Calculated properties

Formula	Symmetry	Case	experimental value	Method	Remark	Result
Ni₂Ta₄S₇O₅	Amm2	-	-	r2SCAN	doubtful	spin polarization around the Fermi energy 12.62 %
Zr₂CuPdAl₂	C2/m	-	-	PBEsol	-	spin polarization around the Fermi energy 9.46 %; polycrystalline shear modulus in the Voigt-Reuss-Hill approximation 70.79 GPa; Young's modulus (Voigt–Reuss–Hill average) 181.6 GPa; Poisson's ratio (Voigt–Reuss–Hill average) 0.282; longitudinal wave speed cL in a polycrystal 5.818 km s⁻¹; transverse sound velocity vt of the polycrystalline aggregate 3.204 km s⁻¹
SnIrF₆	R3̄	lattice parameters set to PbIrF₆ values	-	PBEsol	doubtful	spin polarization around the Fermi energy -74.03 %
CaCuF₆	R3̄	(0001) biaxial strain, ε = -1.6%	-	PBEsol	-	spin polarization around the Fermi energy 99.97 %; maximum local spin moment 0.520 μB; strain energy 0.416 meV per atom; average in-plane stress (tensile positive) -0.449 GPa
Mg₈Sr₃Er	P4̄m2	-	-	r2SCAN	-	spin polarization around the Fermi energy -16.58 %; maximum local spin moment 2.640 μB; ΔE_mix vs. Fd3̄m Mg₂Sr and Fd3̄m Mg₂Er 13.56 meV per atom
Ti3Rh2Ag	P4/mmm	-	-	r²SCAN+rVV10	-	spin polarization around the Fermi energy 5.01 %; maximum local spin moment 0.815 μB
rhombohedral lanthanum orthoferrite	-	-1% uniaxial strain parallel to [0001]	unstrained LaFeO3 (orthorhombic perovskite, Pnma): ordered moment = 3.9 μB (for Fe)	r²SCAN+rVV10	-	spin polarization around the Fermi energy -17.61 %; maximum local spin moment 3.968 μB; strain energy 1.043 meV per atom; stress along the uniaxial loading direction (positive for tension) -2.325 GPa
Ni₇Ag	Fm3̄m	-	-	rev-vdW-DF2	-	spin polarization around the Fermi energy -76.74 %; maximum local spin moment 0.612 μB
Tl₂VF₆	Fm3̄m	-0.8% uniaxial strain parallel to [111]	-	PBEsol	-	spin polarization around the Fermi energy 100 %; maximum local spin moment 0.833 μB; strain energy 0.051 meV per atom; stress along the uniaxial loading direction (positive for tension) -0.126 GPa
ScZrRuCo	F4̄3m	lattice parameters set to ScZrRuIr values	-	r²SCAN+rVV10	-	spin polarization around the Fermi energy 14.92 %; maximum local spin moment 1.273 μB
FeIr₇	Fm3̄m	under an applied pressure of 10 GPa	-	HSE06	not the ground state	spin polarization around the Fermi energy -5.61 %; maximum local spin moment 3.708 μB
Li₂CdTi₆C₃	Cm	-	-	r2SCAN	-	spin polarization around the Fermi energy -20.92 %; maximum local spin moment 0.125 μB
Eu4AgAs	Cmmm	-	-	SOGGA	-	spin polarization around the Fermi energy 64.32 %; maximum local spin moment 6.688 μB
FeRu₃Pt₈	C2/m	-	-	r2SCAN	not the ground state	spin polarization around the Fermi energy 7.28 %; maximum local spin moment 3.535 μB
ReTiMoS₆	P3m1	-	-	rVV10	doubtful	spin polarization around the Fermi energy 26.71 %
Na2TiCrSe4	P2/m	-	-	WC	-	spin polarization around the Fermi energy 98.89 %; maximum local spin moment 3.375 μB
Sc₃Co	P6₃/mmc	lattice parameters set to Sc₃Sn values	-	HSE06	-	spin polarization around the Fermi energy 2.35 %; maximum local spin moment 2.220 μB
Sc₂MnAuC	P4/mmm	-	-	PBEsol	not the ground state	spin polarization around the Fermi energy -44.21 %; polycrystalline shear modulus in the Voigt-Reuss-Hill approximation 76.00 GPa; Young's modulus (Voigt–Reuss–Hill average) 162.4 GPa; elastic stiffness constant C11 225.6 GPa; elastic stiffness constant C12 -1.16 GPa; elastic stiffness constant C13 -18.33 GPa
strontium nickelate	Pm3̄m	-	-	TM	doubtful	spin polarization around the Fermi energy -41.15 %
VFeSb	P6₃/mmc	+1.5% uniaxial strain parallel to [11̄00]	-	MS-PBEl	doubtful	spin polarization around the Fermi energy 20.38 %; maximum local spin moment 1.108 μB
cubic perovskite BaRuO3	Pm-3m	-	-	r2SCAN	-	spin polarization around the Fermi energy -54.58 %
Sr₄CoAu	P4/mmm	-	-	r2SCAN	doubtful	spin polarization around the Fermi energy -15.37 %; highest Gamma-point phonon wavenumber of the calculated cell 125.2 cm⁻¹
Mg₃Sc₄Ir	P4/mmm	-	-	r²SCAN+rVV10	-	spin polarization around the Fermi energy 8.37 %
Sc₄HfTiIn₆	I4/mmm	(001) biaxial strain, ε = +0.75%	-	PBEsol	-	spin polarization around the Fermi energy 14.03 %; maximum local spin moment 0.352 μB; strain energy 0.812 meV per atom; average in-plane stress (tensile positive) 0.849 GPa